Computed values

Q: What does r²SCAN give for SV in P6_3/mmc?
A: The largest atomic moment is 2.22 μB, the magnetisation is 0.00 T and the lead of parallel spins over the best other order is -354 meV per magnetic atom.

Task: estimate the r2SCAN+rVV10 result for Ca3Cu6Sn5 in Immm.
Answer: shear modulus 40 GPa and Young's modulus 103 GPa

Task: estimate the HSE result for AlLa3Se6 in Cmc2_1.
Answer: calculated band gap 2.62 eV

Q: What does r²SCAN give for CuGeSi2Sr2 (010) in Fmmm?
A: The work function is 2.23 eV.

Q: What does the study of a defect (r2SCAN, against HSE06's band edges) give for a Fe_Ge center in GeMgP2 in I-42d?
A: The defect's formation energy in mid-gap, under the growth that favours it is 2.10 eV.

Q: What does r²SCAN give for Ca2GaNi16 (10-11) in R3m?
A: The surface energy is 1.75 J/m².

Task: estimate the r2SCAN+rVV10 result for O6P4 (411) in I-43m.
Answer: surface energy 0.07 J/m²

Q: What does HSE give for InTaO4 in C2/m?
A: The calculated band gap is 5.19 eV.

Task: estimate the derived from HSE06, and from the study of doping limits (r2SCAN, against HSE06's band edges) result for stannite CuGaSe4Zn2 in I-42m.
Answer: span between the two doping limits 1.01 eV

Task: estimate the r2SCAN+rVV10 result for Ag4Se8Sn3 (100) in P4_132.
Answer: ionization energy 5.36 eV

Q: What does r²SCAN give for Ca3S8Y4 in C2/m?
A: The density is 3.49 g/cm³, the energy above competing phases is 21 meV/atom, the cohesive energy is 5.48 eV/atom and the states at Fermi level is 0.23 per eV per atom.

Task: estimate the r2SCAN+rVV10 result for GeSe2Sr (010) in P2_1/c.
Answer: semilocal ionisation energy 4.30 eV and semilocal electron affinity 2.44 eV

Q: What does r²SCAN give for ferroelectric orthorhombic O2Zr?
A: The depth of the self-trapped electron's level is 0.97 eV, the electron self-trapping energy is 0.28 eV and the depth of the level of an electron self-trapped on Zr is 0.97 eV.

Task: estimate the r²SCAN result for MgO6Sn2Zn in R3.
Answer: density 6.19 g/cm³, energy above competing phases 37 meV/atom and cohesive energy 4.69 eV/atom

Experimentally, S2W (R3m) has a volume of 17.74 Å³/atom (diffraction).
Task: estimate the r2SCAN+D4 result for 3R-S2W in R3m.
Answer: volume 18.2 Å³ per atom

Task: estimate the r2SCAN+rVV10 result for Br2Cl2MgNa2 in Pbam.
Answer: magnetic moment 0.00 μB per atom

Task: estimate the r2SCAN+rVV10 result for HgSTe2Zn2 in Cmc2_1.
Answer: bulk modulus 55 GPa

Task: estimate the r²SCAN result for Nb5W2 in I4/mmm.
Answer: mean energy of a set of vacancies 3.19 eV

Q: What does PBE0 give for F6KLiPb in P-31c?
A: The calculated band gap is 6.65 eV.

Q: What does r²SCAN give for GeHf2 in Pnma?
A: The bulk modulus is 134 GPa.

Task: estimate the the filling of voids (a learned potential's choice of filling) result for UO3 in Pm-3m.
Answer: Li atoms taken up per formula unit 1

Task: estimate the r2SCAN+rVV10 result for AgCuHgSnTe4 (112) in I-4.
Answer: surface energy 0.44 J/m²

Q: What does r²SCAN give for ilmenite-type CuVO3 in R-3 (remark: no self-trapped carrier was found)?
A: The hole self-trapping energy is 0.00 eV.

Task: estimate the r2SCAN+U, scaled to measurement result for ClMgO2Sb in P2_1/m.
Answer: energy of Mn²⁺'s emission from r2SCAN+U 1.87 eV

Q: What does r²SCAN give for Y3GaSi3 in Cmcm?
A: The bulk modulus is 83 GPa.

Task: estimate the G0W0@r2SCAN, before the exciton result for O15Pb5Ti4Zr in Cmm2.
Answer: calculated band gap by G0W0, before the exciton 3.63 eV

Q: What does r²SCAN give for interstitial B in Ti6CO2 in P-31m?
A: The binding energy of one added B atom is 1.11 eV, the volume that one added B atom takes up is 4.7 Å³ and the change of the cell's net moment with one B atom added is 0.00 μB.

Q: What does r²SCAN give for NSi3Zr5 (10-12) in P6_3/mcm?
A: The work function is 3.12 eV.

Measurements on O7Y2Zr2 (Fm-3m) find a formation enthalpy of -985.18 kcal/mol, or -3.8838 eV/atom (298 K).
Q: What does r2SCAN+rVV10 give for O7Y2Zr2 pyrochlore?
A: The formation energy is -3.84 eV per atom.

Q: What does r2SCAN+rVV10 give for Cs4I5In (0001) in R-3m?
A: The adsorption energy of CO by the try's functional is -0.241 eV and the length of the adsorbed CO's bond is 1.128 Å.

Q: What does r²SCAN give for O9Ti3Y2 in Pnma?
A: The formation energy is -3.53 eV per atom.

Task: estimate the r²SCAN result for La2NiPt in Amm2.
Answer: density 9.13 g/cm³, energy above competing phases 8 meV/atom, cohesive energy 5.31 eV/atom and states at Fermi level 0.76 per eV per atom